With GGA-PBE, we obtain for B1 strontium sulphide a calculated widest gap near the Fermi level of 2.597 eV and a calculated gap between filled and empty levels of 2.597 eV. In experiments on SrS (Fm-3m), the band gap is 4.32 eV (an indirect gap, at an unstated temperature). Calculations on In2Ga4Se3S3 (Cm) with PET-OMat-S+D3(BJ) (machine-learned potential) yield a formation energy of -0.59 eV/atom.